First-principles data

monoclinic PtB2O4 (C2/c) was studied in HSE06, where its calculated band gap equals 0.94 eV.

GaAl2As2Sb (Pm) was studied in B1WC, where its calculated band gap equals 1.55 eV.

Within GW (G₀W₀@HSE06), ScAuO2 (R-3m) is found to have a calculated band gap of 3.27 eV.

Within LDA (VWN), tetragonal K2SeCl4 (I4/mmm) is found to have a calculated band gap of 2.07 eV.

Within HSE06, monoclinic NaC2N2Br (C2/m) is found to have a calculated band gap of 6.31 eV.

Within GGA-PBEsol, Ge2BiAsTe5 (Cm) (remark: doubtful) is found to have a calculated band gap of 0.00 eV.

tetragonal WCu5Al4 (P4/mmm) (on the lattice of WRu5Al4) was studied in HSE06, where its calculated band gap equals 0.00 eV.

Zr2SSe2Te (Cm) (-0.5% uniaxial strain along [010]) was studied in LDA, where its calculated band gap equals 0.00 eV.

CaCdSn2P4 (I-4) was studied in r²SCAN+D3(BJ)-ATM, where its calculated band gap equals 1.17 eV.

orthorhombic ordered Rb0.5Li0.5NaSe0.5S0.5 (Imm2) was studied in HSE06, where its calculated band gap equals 2.73 eV.

Within GGA-PBEsol, Ti3MoGe2 (P4/mmm) is found to have a calculated band gap of 0.00 eV.

Within r²SCAN+SOC, orthorhombic ordered CuIn0.5Ga0.5SeS (Fmm2) is found to have a calculated band gap of 0.38 eV. When CuIn0.5Ga0.5SeS (alloy, I-42d) is measured, the band gap is 1.56 eV (nanostructure, 295 K, optical absorption).

Fe3PbSb2 (P-6m2) was studied in PBEsol+SOC, where its calculated band gap equals 0.00 eV.

Within GGA-PBEsol, cubic Ba2AlTaO6 (Fm-3m) (at 2 GPa) is found to have a calculated band gap of 3.62 eV.

rhombohedral ordered Hg0.25Zn0.75Se0.5Te0.5 (R3m) (+2% uniaxial strain along [1-100]) was studied in HSE06, where its calculated band gap equals 0.43 eV.

Within DD-r²SCANH, BaSnO3 (R-3) is found to have a calculated band gap of 5.65 eV. In the lab, BaSnO3 (phase not stated) shows a band gap of 2.99 eV (single crystal, 297 K, indirect, undoped, extrapolated absorption edge, optical absorption).